| Crystal | Symmetry | System | Theory | Remark | Result | lab value |
|---|---|---|---|---|---|---|
| Ag5F3Br2 | C2/m | (100) surface plane, 20.6 Å slab | HSE06 | - | theoretical band gap Eg 1.13 eV | - |
| BN | F-43m | - | r2SCAN | - | cell volume per atom 5.9 Å³/atom | volume 5.91 Å³/atom (diffraction) |
| Zn2GeSiN4 | I-4 | substitutional Bi impurity at the Ge site, substitution level 1/4 | WC | doubtful: the moment doesn't fit the electron count, so bands are partly filled on this k-mesh | total magnetization of the cell 0.779 μ_B; maximum local spin moment 0.116 μ_B | - |
| LaPd4Ag2 | I4/mmm | neutral La vacancy, supercell of 28 atoms | r2SCAN+SOC | doubtful: the average over energy may be far from the value at the Fermi level itself, and can even change the other way | D(E) averaged from about 0.4 eV below to about 0.4 eV above EF 0.427 states/eV per atom | - |
| NbPd8 | I4/mmm | (100) surface plane, 4.1 Å slab | r2SCAN | - | mean distance to the closest neighbouring atom 2.660 Å; slab thickness between the outermost nuclei 2.652 Å; shortest interatomic contact 2.591 Å | - |
| YBiO2I2 | P4mm | - | MACE-MPA-0+D3(BJ) (machine-learned potential) | - | polycrystalline shear modulus in the Voigt-Reuss-Hill approximation 24.16 GPa; Young's modulus (Voigt–Reuss–Hill average) 59.45 GPa; elastic stiffness c11 113.3 GPa; elastic stiffness c12 34.02 GPa; elastic stiffness c13 13.91 GPa; elastic stiffness c33 36.97 GPa | - |
| GeO2 | Ama2 | substitutional In impurity at the Ge site, substitution level 1/12 | HISS | doubtful | theoretical max. energy gap near EF 3.394 eV | undoped GeO2 (rutile, P42/mnm): band gap 4.68 eV (10 K, optical absorption) |
| Sc2Pt5Zn | Pbam | (100) surface plane, 11.1 Å slab | HSEsol | - | theoretical band gap Eg 0.00 eV | - |